Crystal & Space group & Case & Method & Result & measured \\
\hline
Rb & Im-3m & - & PET-OMAD-S (machine-learned potential) & volume per atom 84.5 Å³/atom & volume 88.56 Å³/atom (90 K, diffraction) \\
ZnSiN2 & P3m1 & at 4.5 GPa & LDA & average electron effective mass 0.27 mₑ & - \\